DFT results

Zn2SeTe (space group R3m), -1% biaxial strain in the (0001) plane by DFT (PBEsol) → V/N 25 Å³ per atom
ordered Mo<sub>0.5</sub>W<sub>0.5</sub>Se<sub>3</sub> (space group P4mm, #99) by PET-OMAD-S (machine-learned potential) (remark: doubtful: it relaxed to a cell whose proportions differ from the given one's by over 8%) → lowest q = 0 optical phonon frequency ν<sub>opt</sub> (minus sign if imaginary) -65.12 1/cm
WS<sub>2</sub> (tungsten(IV) sulfide) (space group P6<sub>3</sub>/mmc, #194), under biaxial strain of +1.2% in the (0001) plane by GFN1-xTB (tight binding) → CBM effective mass 0.56 mₑ
GaAlNAs (space group P3m1, #156), under biaxial strain of -3% in the (0001) plane by LAK → calculated band-gap energy 0.0 eV
Lu<sub>4</sub>PO<sub>4</sub>Cl (space group C2/m, #12) by DFT (PBE) (remark: doubtful) → V/N 17 Å³ per atom
In2GaPAs2 (space group Cm), -2% biaxial strain in the (001) plane by DFT (PBEsol) → maximum first-shell Ga–neighbour separation r<sub>max</sub> 2.458 angstrom, (001) out-of-plane strain 1.747 %
LiIr<sub>2</sub>Tl (space group P6<sub>3</sub>/mmc, #194) by SevenNet-l3i5 (machine-learned potential) → formation energy 0.2 eV/atom
B<sub>2</sub>Te<sub>5</sub> (space group I4/m, #87) by PET-OMat-S (machine-learned potential) → V/N 29 Å³ per atom
Mn<sub>3</sub>CoNi<sub>4</sub> (space group Cmmm, #65) by DFT-LDA → density of states N(E) averaged over approximately E<sub>F</sub> ± 0.2 eV 1.132 states/eV per atom, spin polarisation of the electronic states near the Fermi level -14.58 %, highest spin magnetic moment among all atomic sites 3.187 μB
Zr<sub>4</sub>Ta<sub>3</sub>N<sub>7</sub> (space group C2/m, #12) by DFT (PBEsol) → average of the 6 shortest interatomic distances from the Ta site 2.214 angstrom
NdSe (space group Fm-3m), on the lattice of NdTe by DFT (PBE) → Fermi-surface average of v<sub>F</sub> 0.768 10⁵ m/s, spin polarisation of the electronic states near the Fermi level 91.71 %, Voigt–Reuss–Hill shear modulus 16.39 GPa, isotropic Young's modulus in the Voigt–Reuss–Hill (VRH) scheme 41.44 GPa, elastic modulus C<sub>11</sub> 46.65 GPa, elastic modulus C<sub>12</sub> 20.58 GPa
Ni4GeSi3 (space group Amm2), +0.75% biaxial strain in the (001) plane by DFT (PBEsol) → V/N 12 Å³ per atom
In<sub>3</sub>GaAl<sub>2</sub>N<sub>6</sub> (space group P3m1, #156), uniaxially strained by +0.75% along [1-100] by PET-MAD-S 1.6+D3(BJ) (machine-learned potential) → V/N 13 Å³ per atom
WMoC2 (space group Pmm2), +1.6% uniaxial strain along [010] by r2SCAN meta-GGA → V/N 11 Å³ per atom
InAl<sub>2</sub>BP<sub>4</sub> (space group P3m1, #156), uniaxially strained by +1.5% along [0001] by optB88-vdW (remark: without LO-TO splitting) → highest optical phonon frequency at Γ 658 1/cm
cubic tin(IV) oxide (space group Pa-3, #205) by HSE06 hybrid DFT → calculated lowest direct bandgap 2.065 eV; vs expt.: SnO2 (P42/mnm): band gap 3.5 eV (approximate)
Sc<sub>3</sub>C<sub>2</sub>Cl (space group P-3m1, #164) by TASK (remark: doubtful) → hole effective mass (harmonic mean over directions) 0.720 mₑ
BaHgF<sub>2</sub>Cl<sub>2</sub> (space group R-3m, #166) by DFT (PBEsol) (remark: without LO-TO splitting) → highest optical phonon frequency at Γ 328 1/cm
HfSnS<sub>4</sub> (space group P-4m2, #115) by PET-OMat-S (machine-learned potential) → elastic modulus C<sub>11</sub> 83.53 GPa, elastic modulus C<sub>12</sub> 114.1 GPa, elastic modulus C<sub>13</sub> 40.76 GPa, elastic modulus C<sub>33</sub> 72.89 GPa, elastic modulus C<sub>44</sub> -35.63 GPa
anatase-type ZrO2 (space group I41/amd) by GW (G0W0@PBEsol) → calculated band-gap energy 5.7 eV; vs expt.: ZrO2 (phase not stated): band gap 5.8 eV
AlNbO<sub>4</sub> (aluminum orthoniobate) (space group P-4m2, #115), under an applied pressure of 6 GPa by optB88-vdW (remark: doubtful) → hole effective mass (harmonic mean over directions) 1.070 mₑ
rocksalt barium monoselenide by MACE-MPA-0 (machine-learned potential) → formation energy -2.1 eV/atom; vs expt.: formation enthalpy -1.93 eV/atom (298.15 K)
NbWS<sub>4</sub>, 2D sheet by r2SCAN meta-GGA → density of states N(E) averaged over approximately E<sub>F</sub> ± 0.2 eV 0.393 states/eV per atom
MgSiN2 (space group P3m1), +0.5% biaxial strain in the (0001) plane by GW (G0W0@PBE) → calculated lowest direct bandgap 2.706 eV; vs expt.: MgSiN2 (Pna21): smallest direct gap 6.35 eV (film, optical transmittance)